Calculated properties

[PBE0] CrF3 (R-3c): spin contribution to the Cr magnetic moment = 2.42 μ_B [lab value: ordered moment = 3 μB (rhombohedral VF3 type, for Cr, neutron diffraction)]
[HSEsol] Cr2K3P3S12 (P21/c) (remark: it relaxed far from the starting structure): spin contribution to the Cr magnetic moment = 2.78 μ_B
[BEEF-vdW] rock-salt CrN (Fm-3m): spin contribution to the Cr magnetic moment = 2.19 μ_B [lab value: ordered moment = 2.4 μB (for Cr, in the orthorhombic phase below the Néel point, by neutron diffraction)]
[HSE06] Cr2Sr3O8 (R-3m): spin contribution to the Cr magnetic moment = 0.75 μ_B
[r2SCAN+rVV10] Cr23C6 (Fm-3m): spin contribution to the Cr magnetic moment = 2.17 μ_B
[vdW-DF3-opt2] spinel Cr2CdSe4: spin contribution to the Cr magnetic moment = 2.84 μ_B
[PBE0] Cr3Ir (Pm-3n): spin contribution to the Cr magnetic moment = 3.09 μ_B
[r2SCAN0] ureyite (CrNaSi2O6): spin contribution to the Cr magnetic moment = 2.44 μ_B [lab value: ordered moment = 2.3 μB (for Cr)]